First-principles data

Crystal, Symmetry, lab value, Method, Mean atomic volume [A^3/atom]
Pt1 Rh2 Ta1, P4/mmm, -, DFT-r2SCAN, 14.8
Ga1 Mg5 Sc6, Cmmm, -, DFT-r2SCAN, 22.3
In1 Pd2 Zn1, P4/mmm, -, DFT-r2SCAN, 15.7
CsPaAs2, R-3m, -, r2SCAN+rVV10, 32.8
Co4 Mo1 Ti5, P4/mmm, -, DFT-r2SCAN, 13.8
YCu2Sn, P63/mmc, -, DFT-r2SCAN, 18.6
CaZn8, I4/mmm, -, DFT-r2SCAN, 16.2
Ba3 O9 Pu2 Sc1, P-3m1, -, DFT-r2SCAN, 15.8
Ag3 Sr3 Zn2, Cmcm, -, DFT-r2SCAN, 26.4
AgCuGeF6, P-31c, -, DFT-r2SCAN, 13.8
N1 O5 Pu3, C2/c, -, DFT-r2SCAN, 12.9
Ga1 Pd12 Sc3, P4/mmm, -, DFT-r2SCAN, 15.4
C6H4CuN6O4, C2/m, "volume = 12.13 Å³/atom (298 K, diffraction)", r2SCAN+rVV10, 11.7
B2 Ce3 Ni13, P6/mmm, -, DFT-r2SCAN, 12.7
NpO2Cl2, Pnma, -, r2SCAN+U, 21.5
Ag1 Ca6 Ga5, Cmmm, -, DFT-r2SCAN, 24.4
Ag1 Fe1 Pt4, P4/mmm, -, DFT-r2SCAN, 15.1
Hf2Te3, P21/m, -, r2SCAN+rVV10, 27.8
La3Y12Sc, P4/mmm, -, DFT-r2SCAN, 33.9
Cu1 Ga1 Ni1 Zr1, F-43m, -, DFT-r2SCAN, 14.3
Bi1 K3 Ni2 O6, C2/m, -, r2SCAN+U, 13.3
F6 Fr1 Ga1 Mg1, Imma, -, DFT-r2SCAN, 15.1
Ag4 Cl8 Cu1, C2/m, -, r2SCAN+U+rVV10, 22.5
Ag1 Pt1 Sc2, P4/mmm, -, DFT-r2SCAN, 18.8
Hf1 Mn1 O6 V2, P1, -, r2SCAN+U, 11.1
aureolin (K₃Co(NO₂)₆), -, volume = 13.01 Å³/atom (diffraction), r2SCAN+U, 12.9
Ag1 Ge1 Li1 S4 Sr1, I-4, -, DFT-r2SCAN, 21.8
CsMgGaF6, Imma, -, DFT-r2SCAN, 14.9
Cl6 Mg1 Rb1 Tl1, P312, -, r2SCAN+rVV10, 30.1
Al1 Ir1 Li1 Ta1, F-43m, -, DFT-r2SCAN, 14.4
KLu(C₂O₄)₂·4H₂O, I4₁/a, "volume = 11.01 Å³/atom (293 K, diffraction)", r2SCAN+rVV10, 10.6
In6 Pd6 Sr1, Immm, -, DFT-r2SCAN, 19.4